Computed values

Q: What does GGA-PBEsol give for the (010) surface of orthorhombic MnNiGe [No. 62] (film 7.3 angstroms in thickness)?
A: The net magnetic moment is 1.1 μB/atom.

Q: What does HSE give for the (110) surface of FePt2 [I4/mmm] (9.6 Å film)?
A: The net magnetic moment is 1.4 μB/atom.

Task: estimate the optB88-vdW result for the (010) surface of BaCuCrTe3 [P21/m] (8.4 Å film).
Answer: net magnetic moment 0.5 μB/atom

Q: What does HSE give for the (110) surface of orthorhombic Fe4PdNi5 [No. 47] (film 8.2 angstroms in thickness)?
A: The net magnetic moment is 1.7 μB/atom.

Task: estimate the DFT-LDA result for Co3Cu [Pmmn].
Answer: net magnetic moment 1.2 μB/atom

Task: estimate the HSE result for the (001) surface of triclinic ZnVO3 [No. 2] (film 5.0 angstroms in thickness).
Answer: net magnetic moment 0.2 μB/atom

Q: What does r²SCAN give for the (100) surface of monoclinic Fe3Pt2Ni [No. 12] (film 12.8 angstroms in thickness)?
A: The net magnetic moment is 1.8 μB/atom.

Task: estimate the GGA-PBEsol result for monoclinic RuIr3Co [No. 12].
Answer: net magnetic moment 0.3 μB/atom

Q: What does r²SCAN give for cubic CuCr2Se4 [No. 227]?
A: The net magnetic moment is 0.8 μB/atom.
In experiments on CuCr2Se4 (Fd-3m), the net moment is 0.719 μB/atom (give or take 0.13, at 4.2 K, by magnetisation measurement).

Task: estimate the HSE result for the (110) surface of tetragonal Hf5Mn4Ru [No. 123] (film 4.4 angstroms in thickness).
Answer: net magnetic moment 1.1 μB/atom

Task: estimate the GGA-PBEsol result for trigonal Co3PtNi2 [No. 156].
Answer: net magnetic moment 1.1 μB/atom

Q: What does PBEsol+U give for a two-dimensional crystal of tetragonal FeWO4Cl [No. 129] (thickness 1 layer) (remark: not the ground state)?
A: The net magnetic moment is 0.7 μB/atom.